Simulation summary

crystal & symmetry & system & functional & remark & result & expt. \\
\hline
NaSnN & #186 & uniaxially strained by -3% along [0001] & GW (G₀W₀@PBE) & - & calculated smallest direct gap 1.847 eV & - \\
Cu2ZnSnS4 & I-4 & -1% uniaxial strain along [001] & PET-OMat-S (machine-learned potential) & - & volume 20 Å³/atom & unstrained Cu2ZnSnS4 (I-4): volume = 20.02 Å³/atom (293 K, diffraction) \\
ZnSe & #129 & - & PBEsol+D3(BJ) & doubtful: it includes the strain energy of another functional's geometry & energy relative to the zinc blende structure 147.3 meV/atom & - \\
L12 Pd$_{3}$Sn & - & - & PBEsol & - & volume 16 Å³/atom & volume = 15.71 Å³/atom (diffraction) \\
MnFe$_{2}$Pt$_{4}$Pd$_{5}$ & #47 & - & SevenNet-l3i5 (machine-learned potential) & - & lowest optical phonon at the zone centre (negative if imaginary) 61.64 cm⁻¹ & - \\
TiV & #59 & - & PBE & doubtful & mean Fermi velocity 2.512 10⁵ m/s & - \\
Zr$_{3}$Ti$_{2}$N$_{5}$ & #12 & ε$_{biax}$ = -4.5% in the (100) plane & rev-vdW-DF2 & - & density of states within about 0.2 eV of the Fermi level 0.366 states/eV per atom & - \\
ScBN$_{2}$ & #35 & - & rev-vdW-DF2 & - & density of states within about 0.2 eV of the Fermi level 0.240 states/eV per atom; mean Fermi velocity 3.221 10⁵ m/s & - \\